Calculated properties

- ordered In0.5Ga0.5Te [R3m]: r²SCAN theoretical density 5.29 g/cm3, E_coh 2.88 eV/atom
- Ba4I5Sb [Immm]: r²SCAN+rVV10 total magnetic moment per atom 0.00 Bohr magnetons per atom
- Cu5Li3S5 [P3m1]: r²SCAN theoretical density 4.13 g/cm3, E_coh 3.66 eV/atom, N(E_F) 0.363 per eV per atom
- B2CaLa2N4 [Immm]: r²SCAN theoretical density 5.19 g/cm3, E_hull (compound itself excluded from the hull) 76 meV per atom, E_coh 6.00 eV/atom, N(E_F) 0.22 per eV per atom
- BiHg3I3 [R3m]: r²SCAN+rVV10 total magnetic moment per atom 0.00 Bohr magnetons per atom
- Ba2O6TaTl [Fm-3m], compare: mixture: BEEF-vdW DFT formation energy E_form (BEEF-vdW) -2.445 eV/atom, σ(ΔE_f) over the BEEF-vdW ensemble 0.265 eV/atom, spread of ΔE = E − E(competing-phase mixture) 12 meV per atom, fraction of ensemble samples in which its formation from the competing phases is energetically favourable 75 %
- B2Co3La [P6/mmm]: r²SCAN total magnetic moment per atom 0.06 Bohr magnetons per atom
- ClCr2CuSSe2 [P4_1]: r²SCAN theoretical density 4.83 g/cm3, E_hull (compound itself excluded from the hull) 8 meV per atom, E_coh 3.77 eV/atom
- SnICl [Pnma]: r²SCAN+rVV10 theoretical density 4.46 g/cm3, E_hull (compound itself excluded from the hull) 40 meV per atom, E_coh 2.93 eV/atom
- K2Sr(CO3)2 [R-3m]: r²SCAN+rVV10 theoretical density 2.96 g/cm3, E_hull (compound itself excluded from the hull) 16 meV per atom, E_coh 5.49 eV/atom
- GaHO2 [R3m]: r²SCAN volume per atom 8.8 Å3/atom; vs experimental value: GaHO2 (Pnma): volume = 8.22 Å³/atom (293 K, diffraction)
- AgNbSe2 [P63/mmc]: GGA-PBE formation energy per atom -0.60 eV/atom
- CdLa3Mn4O12 [R-3c]: r²SCAN+U max. atomic moment 3.45 Bohr magnetons, net magnetization 0.75 T, Fermi-level spin polarization magnitude 100 %, FM stabilisation energy against the most favourable competing order 73 meV per magnetic atom
- NbN [R-3m]: GGA-PBE volume per atom 10.9 Å3/atom; vs experimental value: NbN (Fm-3m): volume = 10.57 Å³/atom (diffraction)
- C2CoLa [Amm2]: r²SCAN K_0 155 GPa
- tetragonal F6KRb2Sc: r²SCAN formation energy per atom -3.57 eV/atom
- Cd3Cs2KP3 [P-62m]: HSE computed minimum direct band gap 0.96 eV
- IrPTi [P-62m]: HSE computed VBM–CBM gap 0.00 eV
- Hf3N4 [R-3], no spin: GGA-PBE volume per atom 17.7 Å3/atom; vs experimental value: Hf3N4 (I-43d): volume = 10.75 Å³/atom (diffraction)
- Ni4PtRh3 [P-4m2]: GGA-PBE total magnetic moment per atom 0.35 Bohr magnetons per atom
- Mg13Ni2Sn2 [Immm]: r²SCAN formation energy per atom -0.07 eV/atom
- Ag2S4SiTl2 [Fddd]: DD-r²SCANH with spin-orbit coupling computed VBM–CBM gap 2.28 eV
- Al5Ba5Sn [P-6m2]: r²SCAN theoretical density 4.36 g/cm3, E_hull (compound itself excluded from the hull) -15 meV per atom, E_coh 3.30 eV/atom, N(E_F) 0.32 per eV per atom
- ordered Ba0.5Sr0.5VO3 [P4/mmm]: r²SCAN theoretical density 5.97 g/cm3, E_hull (compound itself excluded from the hull) 41 meV per atom, E_coh 6.02 eV/atom, N(E_F) 0.29 per eV per atom
- AuCs2IO2 [Cmcm]: r²SCAN volume per atom 38.5 Å3/atom
- F5K2Mn [P4/mmm]: r²SCAN+U+rVV10 theoretical density 2.85 g/cm3, E_hull (compound itself excluded from the hull) 17 meV per atom; vs experimental value: F5K2Mn (phase not stated): density = 2.985 g/cm³ (298 K)
- Fe3H6Na [C2/m]: r²SCAN volume per atom 9.4 Å3/atom
- murdochite-type Cu6O8Pb: r²SCAN formation energy per atom -0.80 eV/atom
- AlLu2Pd [Fm-3m]: r²SCAN volume per atom 21.1 Å3/atom
- AuBiCs2 [Cmcm]: GGA-PBE theoretical density 6.00 g/cm3, E_hull (compound itself excluded from the hull) -90 meV per atom, E_coh 2.20 eV/atom
- Lu2O5Se [Cc]: HSE formation energy per atom -2.53 eV/atom
- AlCaGeH [P4/nmm]: HSE computed VBM–CBM gap 0.15 eV